DFT results

Calculations on the (100) surface plane of Zr3ScSi4 (space group Imm2) (9.5 Å thick film) with LDA yield a work function of 3.8 eV. With r2SCAN+rVV10, we obtain for the (10-10) surface plane of MoN (molybdenum mononitride) (space group P63/mmc) (12.4 Å thick film) a work function of 4.9 eV. In the lab, MoN (phase not stated) shows a work function of 5.33 eV (capacitor top electrode material). Calculations on the (100) surface plane of Au3K2 (space group Immm) (9.7 Å thick film) with optB86b-vdW (remark: doubtful) yield a work function of 3.0 eV. Calculations on a sheet of TiSSe (space group P3m1) (5 layers) with r2SCAN+D3(BJ) (remark: doubtful) yield a work function of 5.6 eV. With LDA, we obtain for a sheet of Janus PtSSe (space group P3m1) (3 layers) (remark: doubtful) a work function of 5.8 eV. With PBE, we obtain for the (100) surface of WAlBi (space group I4mm) (3.5 Å film) (remark: doubtful: the cells may differ in a second way, such as a distortion that only some of them made, so their differences needn't come from the stated change) a work function of 4.2 eV. Calculations on the (100) surface plane of Al4Ba (space group I4/mmm) (9.0 Å thick film) with r2SCAN yield a work function of 3.5 eV. With r2SCAN, we obtain for the (11-20) surface plane of hcp zirconium (9.6 Å thick film) a work function of 3.1 eV. Experimentally, Zr (P63/mmc) has a work function of 4.05 eV (thermionic). Calculations on the (11-20) surface plane of NbVCN (space group P3m1) (8.7 Å thick film) with AM05 yield a work function of 3.4 eV. Calculations on the (100) surface plane of CrB-type yttrium monosilicide (4.3 Å thick film) with PBE yield a work function of 3.6 eV. With PBE, we obtain for the (100) surface plane of ZrFe2Si2 (space group I4/mmm) (5.7 Å thick film) (remark: doubtful) a work function of 4.6 eV. Calculations on the (110) surface plane of bcc indium (8.1 Å thick film) with PBE yield a work function of 3.9 eV. When In (phase not stated) is measured, the work function is 4.12 eV (polycrystal or average over low-index faces). Calculations on the (11-20) surface of In2Bi (space group P63/mmc) (5.4 Å film) with PBEsol yield a work function of 4.3 eV. With r2SCAN, we obtain for the (010) surface plane of orthorhombic nickel germanide (space group Pnma) (3.5 Å thick film) a work function of 5.0 eV. Calculations on the (100) surface plane of Al2TaSc (space group Pmn21) (3.8 Å thick film) with BLYP yield a work function of 3.5 eV. With PBEsol, we obtain for the (001) surface plane of AuO2 (gold dioxide) (space group I41/amd) (9.5 Å thick film) a work function of 6.5 eV. Calculations on the (0001) surface of beta-MoSi2 (space group P6222) (13.1 Å film) with LDA yield a work function of 4.5 eV. Experimentally, MoSi2 (I4/mmm) has a work function of 4.73 eV. With PBEsol, we obtain for the I_Se defect in a sheet of SnSeTe (8.33% I substitution) (remark: doubtful) a work function of 5.3 eV. Calculations on the (010) surface plane of MoTa (space group Cmmm) (6.9 Å thick film) with PBEsol yield a work function of 4.8 eV. Calculations on a free-standing 2D crystal of CdCl2-type nickel(II) iodide (space group R-3m) (3 layers thick) with rev-vdW-DF2 (remark: not the ground state) yield a work function of 5.3 eV. Calculations on the (10-10) surface of delta′-NbN (space group P63/mmc) (7.7 Å film) with PBEsol yield a work function of 3.7 eV. When NbN (phase not stated) is measured, the work function is 3.92 eV. With PBE, we obtain for the (11-20) surface plane of NbTaCN (space group R3m) (6.3 Å thick film) a work function of 3.9 eV. With rev-vdW-DF2, we obtain for a free-standing 2D crystal of C (carbon) (space group R-3m) (3 layers thick) a work function of 4.4 eV. When C (P63/mmc) is measured, the work function is 4.8 eV (film, 7 layers, Kelvin probe force microscopy in ultra-high vacuum). Calculations on the (11-20) surface plane of NbHfCN (space group R3m) (8.0 Å thick film) with r2SCAN yield a work function of 3.3 eV.